hexagonal BaIrO$_{3}$ [P6$_{3}$mc] was studied in HSE06, where its density of states within about 0.2 eV of the Fermi level equals 0.369 states/eV per atom.

Within SevenNet-l3i5 (machine-learned potential), neutral antisite selenium on the gallium sublattice (Se$_\text{Ga}$) in rhombohedral YGaSe$_{2}$ [R$\bar{3}$m] (28-site supercell, all Δμ = 0 relative to the elemental phases) is found to have a formation energy of 1.69 eV.

The (11$\bar{2}$0) surface of rhombohedral ordered Cd$_{0.8}$Zn$_{0.2}$S$_{0.8}$Te$_{0.2}$ [R3m] (8.3 Å thick film) was studied in TM (remark: doubtful: it includes the strain energy of another functional's geometry), where its surface energy equals 0.31 J/m2.

Within PBEsol, the (11$\bar{2}$0) surface of hexagonal TaWC$_{2}$ [P$\bar{6}$m2] (7.4 Å thick film) is found to have a density of states within about 0.2 eV of the Fermi level of 0.563 states/eV per atom.

Within PET-MAD-S 1.6 (machine-learned potential), an arsenic-on-selenium substitution (As$_\text{Se}$) (site 1 of 3) in orthorhombic Cd$_{4}$Hg$_{2}$S$_{3}$Se$_{3}$ [Pmm2] (site fraction 1/6) is found to have a substitution energy of 1.99 eV.

Within PBEsol, an yttrium-on-lanthanum substitution (Y$_\text{La}$) (13-fold site) in tetragonal La$_{3}$Zn$_{2}$ [I4/mmm] (site fraction 1/15) is found to have a substitution energy of -0.02 eV.

A selenium-on-chlorine substitution (Se$_\text{Cl}$) in orthorhombic Rb$_{2}$AgBr$_{3}$Cl [Amm2] (dopant: Se, 25%) was studied in HSE06, where its density of states within about 0.4 eV of the Fermi level equals 0.336 states/eV per atom.

Within LDA, Ta2CrS5Se [Cm] is found to have a net magnetic moment of 0.19 μB/atom.

orthorhombic HfFeB$_{4}$ [Cmmm] was studied in LDA, where its density of states within about 0.4 eV of the Fermi level equals 0.345 states/eV per atom.

orthorhombic FeAsO$_{4}$ [Pmn2$_{1}$] was studied in TASK (remark: not the ground state), where its largest spin moment on one atom equals 4.279 μB. When FeAsO4 (P21/c) is measured, the ordered moment is 4.01 μB (for Fe, 4.2 K, time-of-flight neutron powder diffraction).

A fluorine-on-nitrogen substitution (F$_\text{N}$) (3-fold site) in hexagonal W$_{2}$N$_{3}$ [P6$_{3}$/mmc] (site fraction 1/24) was studied in mBEEF, where its density of states within about 0.4 eV of the Fermi level equals 0.326 states/eV per atom.

Within PBEsol+D3, the (100) surface of InAl4As3Sb2 [Imm2] (8.4 Å film) is found to have an ionization energy of 4.78 eV.